Task: estimate the PBEsol result for antifluorite K2S.
Answer: VRH Poisson's ratio 0.286, polycrystalline longitudinal sound velocity 4.257 km s⁻¹, polycrystalline transverse sound velocity 2.329 km s⁻¹ and ΘD (elastic) 241.1 K

Q: What does r2SCAN give for W2RuPt [Pmm2]?
A: The VRH Poisson's ratio is 0.288, the polycrystalline longitudinal sound velocity is 5.381 km s⁻¹, the polycrystalline transverse sound velocity is 2.935 km s⁻¹ and the ΘD (elastic) is 395.6 K.

Q: What does PBEsol give for LiZnP [F-43m]?
A: The VRH Poisson's ratio is 0.190, the polycrystalline longitudinal sound velocity is 6.186 km s⁻¹, the polycrystalline transverse sound velocity is 3.828 km s⁻¹ and the ΘD (elastic) is 507.1 K.

Task: estimate the PBEsol result for rock-salt PbS.
Answer: VRH Poisson's ratio 0.267, polycrystalline longitudinal sound velocity 3.676 km s⁻¹, polycrystalline transverse sound velocity 2.072 km s⁻¹ and ΘD (elastic) 232.7 K
Experimentally, PbS (Fm-3m) has a Poisson's ratio of 0.276 (isotropic average of measured elastic constants), a longitudinal speed of sound of 3450 m/s (300 K, ultrasonic pulse-echo), a transverse speed of sound of 1840 m/s, or 1.84 km/s (cubic, 298 K) and a Debye temperature of 229 K (rock salt, 300 K).

Q: What does PBEsol give for ZnTe [F-43m] (at 1.5 GPa)?
A: The VRH Poisson's ratio is 0.313, the polycrystalline longitudinal sound velocity is 3.919 km s⁻¹, the polycrystalline transverse sound velocity is 2.044 km s⁻¹ and the ΘD (elastic) is 226.4 K.
Experimentally, ZnTe (F-43m) at ambient pressure has a Poisson's ratio of 0.3 (isotropic average of measured elastic constants) and a longitudinal speed of sound of 3.8 km/s (298 K). Experimentally, ZnTe (zincblende, F-43m) at ambient pressure has a Debye temperature of 223 K (from elastic constants, low-temperature limit).

Task: estimate the PBEsol result for rock-salt BaTe [Fm-3m] (-1.5% [110] uniaxial strain).
Answer: VRH Poisson's ratio 0.269, polycrystalline longitudinal sound velocity 3.288 km s⁻¹, polycrystalline transverse sound velocity 1.848 km s⁻¹ and ΘD (elastic) 176.5 K

Task: estimate the LDA result for rock-salt BaO [Fm-3m].
Answer: VRH Poisson's ratio 0.296, polycrystalline longitudinal sound velocity 4.737 km s⁻¹, polycrystalline transverse sound velocity 2.549 km s⁻¹ and ΘD (elastic) 310.5 K
In experiments on it, the Poisson's ratio is 0.256 (rock salt, single crystal, 298 K, Hill average from single-crystal constants, ultrasonic pulse), the longitudinal speed of sound is 4.523 km/s (rock salt, 298 K, adiabatic, Hill average of single-crystal constants, ultrasonic pulse), the transverse speed of sound is 2.43 km/s (rock salt, polycrystal) and the Debye temperature is 370 K (rock salt, calorimetric, from very high temperature heat capacity).

Task: estimate the PBEsol result for zinc-blende CuCl.
Answer: VRH Poisson's ratio 0.423, polycrystalline longitudinal sound velocity 4.139 km s⁻¹, polycrystalline transverse sound velocity 1.516 km s⁻¹ and ΘD (elastic) 193.5 K
In experiments on it, the Poisson's ratio is 0.396 (zincblende, Hill average from single-crystal stiffnesses, ultrasonic pulse), the longitudinal speed of sound is 3.512 km/s (zincblende, Hill average from single-crystal stiffnesses, ultrasonic pulse), the transverse speed of sound is 1.456 km/s (zincblende, Hill average from single-crystal stiffnesses, ultrasonic pulse) and the Debye temperature is 179 K.